Computed values

We ran SG4 on Ti3GaC (Pm-3m) (remark: without LO-TO splitting) and found that its highest zone-center phonon is 723 cm⁻¹. We ran DFT-PBEsol on InGaS2 (Pmn21) (-2.4% axial strain in the [010] direction) (remark: doubtful: it relaxed to a cell whose proportions differ from the given one's by over 8%; without LO-TO splitting) and found that its highest zone-center phonon is 367 cm⁻¹. Experiment gives unstrained NbN (P63/mmc) a volume of 10.55 Å³/atom (diffraction). When δ′-NbN (-0.75% axial strain in the [1-100] direction) is calculated with hybrid DFT (HSE06), the volume is 10.4 Å³ per atom. When ZrTa7 (P4/mmm) is calculated with EAM (force field) (remark: without LO-TO splitting), the highest zone-center phonon is 193 cm⁻¹. We ran AM05 on CdMgSSe (P-4m2) and found that its volume is 25.6 Å³ per atom. We ran PET-OMat-S (machine-learned potential) on MgPd5 (Cmmm) (at p = 3 GPa) (remark: without LO-TO splitting) and found that its highest zone-center phonon is 260 cm⁻¹. When MgSnCu4 (F-43m) is calculated with MS-B86bl, the volume is 14.3 Å³ per atom. When K4Na2PAs (P-6m2) is calculated with PET-MAD-S 1.6 (machine-learned potential), the volume is 31.4 Å³ per atom. We ran DFT-PBEsol on Y4AsP2Te (Cmmm) and found that its density of states within about 0.2 eV of the Fermi level is 0.215 states/eV per atom, its shear modulus (Hill average) is 55.05 GPa, its Young's modulus (Hill average) is 135.6 GPa, its Poisson's ratio (Hill average) is 0.232, its longitudinal speed of sound in a polycrystal is 5.414 km/s and its transverse speed of sound in a polycrystal is 3.199 km/s. We ran hybrid DFT (HSE06) on MoCuZn (P4mm) (at the lattice parameters of MoIrZn) and found that its calculated band gap is 0.00 eV. We ran BEEF-vdW on ZrTiGe2Sb2 (P4mm) and found that its density of states within about 0.2 eV of the Fermi level is 0.424 states/eV per atom. We ran DFT (LDA) on Hf3Se5Te (P3m1) (remark: doubtful: it includes the strain energy of another functional's geometry) and found that its formation energy is -1.23 eV per atom. We ran DFT (r2SCAN) on Sr2GaBiO6 (C2/m) and found that its volume is 13.0 Å³ per atom. When BaAuZnGa2 (I-4m2) is calculated with DFT-PBEsol, the resistivity times mean free path, ρλ (along c) is 17.45 10⁻¹⁶ Ω m². We ran DFT (r2SCAN) on PbSi3 (C2/m) (at the lattice parameters of GeSi3) and found that its mean distance to the nearest neighbour is 2.308 Å and its mean distance from the Pb site to its 4 nearest neighbours is 2.540 Å. When ZnY2 (P4/mmm) is calculated with DFT-PBEsol, the phonon-limited resistivity at 300 K is 82.8 μΩ cm. We ran MGGAC on Mn2CoPt (P4/mmm) and found that its magnetic moment is 2.36 μB per atom. We ran DFT-PBEsol on BSi2Sb (I-42d) (remark: without LO-TO splitting) and found that its highest zone-center phonon is 702 cm⁻¹. When Hg8S6TeSe (Pm) is calculated with DFT-PBEsol, the transverse speed of sound in a polycrystal is 1.373 km/s and the elastic Debye temperature is 154.2 K. Experimentally, CdS (hexagonal, P63mc) has a thermal conductivity of 15.9 W/(m K) (single crystal, 298 K). We ran PET-OMat-S (machine-learned potential) on CdS (Pmmn) and found that its mean lattice thermal conductivity at 300 K is 3.732 W/(m K) and its mean lattice thermal conductivity at 300 K with a single isotope of each element is 3.779 W/(m K). We ran DFT-PBEsol on Mg2ZnO3 (Immm) and found that its volume is 10.5 Å³ per atom. We ran DFT (r2SCAN) on Al2BP2As (I-4m2) (+2% uniaxial strain along [100]) and found that its energy relative to the unstrained cell is 3.483 meV/atom and its uniaxial stress, positive in tension is 3.061 GPa. We ran DFT (r2SCAN) on Sr2MnO2Cl2 (I4/mmm) (-0.8% axial strain in the [001] direction) and found that its lowest optical phonon at the zone centre (negative if imaginary) is 88.59 cm⁻¹. Experimentally, unstrained ZnS (sphalerite, F-43m) has a band gap of 3.54 eV (298 K). When ZnS (P3m1) (ε_biax = +0.8% in the (0001) plane) is calculated with hybrid DFT (HSE06), the calculated smallest direct gap is 3.355 eV.